| Compound | Space group | System | Functional | Remark | Result | lab value |
|---|---|---|---|---|---|---|
| In4Ga3PAs6 | No. 1 | neutral As self-interstitial, 28 atoms/cell | r²SCAN | doubtful | total spin magnetic moment of the cell 0.333 Bohr magnetons; largest atomic spin magnetic moment 0.080 Bohr magnetons | - |
| pyrite-type MgO2 | - | substitutional Cd impurity at the Mg site, 1-in-16 replacement | r²SCAN | - | calculated largest gap near EF 4.176 eV; calculated highest occupied to lowest unoccupied eigenvalue gap 4.176 eV | MgO2 (Pa-3): optical gap 4.41 eV (nanostructure, UV-Vis absorption) |
| Zr3Nb2N5 | No. 12 | (1 0 0) surface plane, 9.2 Å thick layer | HSE | - | work function Φ 4.41 eV | - |
| RbAlPH | No. 186 | (11-20) surface plane, 4.0 Å thick layer | HSE03 | - | calculated minimum direct band gap 2.865 eV | - |
| beta2-Na2ThF6 | - | (10-10) surface plane, 5.2 Å thick layer | HSE | - | calculated band gap Eg 8.10 eV | - |
| RhPd3 | No. 139 | (1 0 0) surface plane, 7.7 Å thick layer | LDA | doubtful: the average over energy may be far from the value at the Fermi level itself, and can even change the other way | D(E) averaged from about 0.2 eV below to about 0.2 eV above EF 1.928 states/eV per atom | - |
| Ba2CaF6 | No. 71 | (0 1 0) surface plane, 11.9 Å thick layer | r2SCAN-L | doubtful: it includes the strain energy of another functional's geometry | surface energy per unit area 1.31 J/m2 | - |
| Pt2S3Se | - | Te substituting for S (site 1 of 3) in a sheet, 5.56% Te | HSE | doubtful | electron affinity (EA) 4.16 eV | - |
| Mo3Ni | No. 223 | neutral vacant Ni site, 32 atoms/cell | optB88-vdW | - | D(E) averaged from about 0.4 eV below to about 0.4 eV above EF 1.077 states/eV per atom | - |
| BiTaO4 | No. 30 | - | r²SCAN | - | calculated largest gap near EF 3.706 eV; calculated highest occupied to lowest unoccupied eigenvalue gap 3.706 eV | BiTaO4 (phase not stated): band gap 2.7 eV |
| face-centered cubic Rh | - | substitutional Sc, 1-in-27 replacement | vdW-DF-C09 | - | D(E) averaged from about 0.4 eV below to about 0.4 eV above EF 1.357 states/eV per atom | - |
| Cs4CdNi3F12 | No. 166 | - | HSEsol | - | calculated largest gap near EF 5.545 eV; calculated highest occupied to lowest unoccupied eigenvalue gap 5.545 eV; largest atomic spin magnetic moment 1.786 Bohr magnetons | - |
| MgVO3 | No. 63 | substitutional Ga impurity at the vanadium site, 1-in-6 replacement | DD-PBE0 | - | calculated largest gap near EF 2.567 eV; calculated highest occupied to lowest unoccupied eigenvalue gap 0.952 eV; total spin magnetic moment of the cell 4 Bohr magnetons; largest atomic spin magnetic moment 0.792 Bohr magnetons | - |
| Ba9In4 | No. 2 | neutral vacant Ba site (3-fold site), 26 atoms/cell | r²SCAN | - | mean outward displacement of first-shell atoms from the defect site 0.222 Å; max. displacement of host atoms 0.887 Å | - |
| CdSn4Te5 | I4 | (110) surface, 13.9 Å film | MACE-MPA-0 (machine-learned potential) | - | surface energy per unit area 0.18 J/m2 | - |
| PtPd2Ag6 | No. 12 | - | MS-B86bl | - | D(E) averaged from about 0.4 eV below to about 0.4 eV above EF 0.338 states/eV per atom | - |
| ZrIr4Sn6 | - | (001) film, about 10 Å thick (on the ordered crystal's own axes) | mBEEF | - | work function Φ 4.86 eV | - |
| HfTiAg2 | No. 99 | substitutional Nb impurity at the Hf site, 1-in-8 replacement | r2SCAN+D3(BJ)-ATM+SOC | doubtful: it includes the strain energy of another functional's geometry | substitutional energy 0.72 eV | - |
| In2CrTeO8 | No. 65 | (0 1 0) surface plane, 10.3 Å thick layer | GGA-PBEsol | - | surface energy per unit area 0.57 J/m2 | - |
| ZrTiSe4 | No. 10 | substitutional In impurity at the Ti site, 1-in-4 replacement | r2SCAN+D3(BJ) | - | unit cell dimension a 6.057 Å; unit-cell parameter b 3.720 Å; cell parameter along the c axis 6.406 Å; ⟨dNN⟩ (dopant site, 6-fold coordination) 2.750 Å; volume change per atom 1.520 % | - |
| Mo2V2Se7Te | No. 8 | neutral vacant Se site (site 6 of 7), 24-atom supercell, elemental reference states | r2SCAN+rVV10 | doubtful: it includes the strain energy of another functional's geometry | ΔEf 2.47 eV | - |
| Sn3Si5C6Ge2 | No. 160 | - | LDA | - | D(E) averaged from about 0.4 eV below to about 0.4 eV above EF 0.133 states/eV per atom | - |
| In5AlAs6 | No. 157 | neutral vacant As site (site 1 of 3), 36-atom supercell, elemental reference states | GGA-PBEsol | doubtful | ΔEf 2.54 eV | - |
| Y2SiS | I41/amd | (110) surface, 9.9 Å film | r²SCAN | - | D(E) averaged from about 0.2 eV below to about 0.2 eV above EF 0.422 states/eV per atom | - |
| Fe6Ga | No. 12 | - | GGA-PBEsol | - | net spin moment 1.85 μB/atom | - |
| SbNO | No. 9 | - | r²SCAN | - | electron effective mass m* 0.47 m0 | - |
| HfTiVSe6 | No. 8 | free-standing 2D crystal, layer number N = 1 | r2SCAN+D3(BJ) | - | work function Φ 5.82 eV | - |
| Hf4NO | P-1 | - | HSE12 | - | D(E) averaged from about 0.4 eV below to about 0.4 eV above EF 0.299 states/eV per atom | - |
| UReB3 | P63/mmc | Sr substituting for U, 1 in 6 | HSE | - | substitutional energy 3.84 eV | - |
| Rb2NaMnO4 | No. 11 | (0 1 0) surface plane, 8.9 Å thick layer | HSE | - | ionization potential 5.32 eV | - |
| Ag2RuBr6 | R-3 | sheet, 1 layer | MACE-MPA-0 (machine-learned potential) | doubtful: it includes the strain energy of another functional's geometry | formation energy -0.49 eV atom⁻¹ | - |
| HfNbSn | No. 139 | (0 0 1) surface plane, 7.6 Å thick layer | HSE | - | D(E) averaged from about 0.2 eV below to about 0.2 eV above EF 0.469 states/eV per atom | - |